DFT results

r2SCAN+D4 predicts that BiBrSe (Pnma) has a formation energy of -0.63 eV atom⁻¹.
PBEsol gives a (1 0 0)-oriented surface of GaIn (P4/mmm) a surface energy of 0.53 J/m^2.
HSE06 predicts that AgGaSi2As2P2 (C2) has a computed band gap of 1.24 eV.
r2SCAN predicts that a (11-20)-oriented surface of BO3Rh (P6_3/m) has a surface energy of 1.41 J/m^2.
As measured, O4TaY (P2/c) has a volume of 12.25 Å³/atom (diffraction). PBE0 gives M'-O4TaY a V/N of 12.3 Å3/atom.
r2SCAN gives As2CdHgP2 (P4_1) a V/N of 25.1 Å3/atom.
r2SCAN predicts that ZnAl2HfN4 (Pmn21) has a V/N of 11.8 Å3/atom.
r2SCAN predicts that AsSc2Se (R-3m) has a K0 of 88 GPa.